DFT results

TiSnS4 (Imma), (110) surface, 10.0 Å film
functional: LDA
electron affinity χ: 5.6 eV

ZnZrHf(110) (I4mm), 11.4 Å film
functional: PBE
D(E) averaged from about 0.2 eV below to about 0.2 eV above EF: 0.967 states/eV per atom

Al3Ga2InP6 (Cm)
functional: PET-OMat-S (machine-learned potential)
formation energy per atom: -0.5 eV per atom

γ-InSe
functional: r2SCAN+D3(BJ)
conduction-band effective mass: 0.12 m0
measured: electron mass = 0.138 m_e (gamma polytype, rhombohedral, in the basal plane, cyclotron mass measurement)

Mo2WTa2 (C2/m)
functional: EAM (force field)
G_Hill: 103.7 GPa
Hill-averaged Young's modulus: 272.7 GPa

ZnSnS2, indium-on-tin substitution (In_{Sn}) in a sheet, 25% In
functional: PBE+D3(BJ)
remark: doubtful
WF: 5.4 eV

GaIn3O6 (R3), germanium-on-indium substitution (Ge_{In}) (site 3 of 3), 1 in 12
functional: AM05
remark: doubtful: it includes the strain energy of another functional's geometry
energy of substitution: 0.7 eV

Ga5InP3Sb2As (Pm)
functional: PBEsol
D_calc: 5.042 g/cm³
mean nearest-neighbour (NN) spacing: 2.426 Å
lattice parameter a: 7.073 Å
b: 4.079 Å
cell parameter along the c axis: 9.985 Å
∠(a, c) of the conventional cell: 90.10 °

MnP, (001)-oriented film, about 9 Å thick, with As for the outermost P
functional: PBE
calculated Eg: 0.0 eV

CaLiP (P31m), indium-on-lithium substitution (In_{Li}), 1 in 9
functional: SevenNet-l3i5 (machine-learned potential)
energy of substitution: 1.2 eV

Ca3NSb (Pm-3m), Se substituting for Sb, 1 in 7
functional: SevenNet-l3i5 (machine-learned potential)
energy of substitution: -0.7 eV

CoAgCu2Al6 (P3m1)
functional: PBEsol
lattice parameter a: 4.138 Å
cell parameter along the c axis: 10.02 Å
D_calc: 5.095 g/cm³
mean nearest-neighbour (NN) spacing: 2.422 Å
minimum interatomic distance: 2.348 Å

InSb
functional: optB88-vdW
remark: doubtful: it includes the strain energy of another functional's geometry
formation energy per atom: -0.1 eV per atom
measured: formation enthalpy = -30.5 kJ/mol

Al2In4P3Sb3 (Cm), germanium-on-aluminum substitution (Ge_{Al}) (next to 3 P and 1 Sb), 16.7% Ge
functional: rev-vdW-DF2
calculated energy separation between the highest filled and lowest empty states: 0.000 eV

2H-GaS
functional: rev-vdW-DF2
V/N: 22 Å^3/atom
measured: volume = 21.57 Å³/atom (diffraction)

Cd2SeS(100) (Pmn2_1), 4.3 Å film
functional: r²SCAN
mean nearest-neighbour (NN) spacing: 2.500 Å
vertical distance between the film's topmost and bottommost nuclei: 2.722 Å
minimum interatomic distance: 2.465 Å

PbSrO3 (Imma)
functional: r²SCAN
remark: doubtful
directional harmonic mean hole mass ⟨1/mh*⟩⁻¹: 0.735 m0

SnHf2S6 (C2/m), two-dimensional (2D) nanosheet, 1 layer
functional: optB88-vdW
directional harmonic mean hole mass ⟨1/mh*⟩⁻¹: 0.429 m0

MoTiN2 (P-6m2)
functional: PET-OMAD-S (machine-learned potential)
compression modulus: 295 GPa

AlLaGe, (110)-oriented film, about 8 Å thick, with Sn for the outermost Al
functional: PBEsol
WF: 3.7 eV

TiSi2, (001) film, about 8 Å thick, with Zr for the outermost Ti
functional: PBEsol
WF: 3.5 eV

GaAl3N4 (Pm-3m), neutral nitrogen vacancy (V_{N}) (next to 6 Al), 32-atom cell, from the pure elements
functional: PBEsol
E_form: 5.9 eV

Cd2SnF6(100) (I4/mmm), 5.9 Å film
functional: PBE
electron affinity χ: 4.1 eV

ZrTiO4 (P2/c), (001) surface, 5.1 Å film
functional: LDA
electron affinity χ: 3.4 eV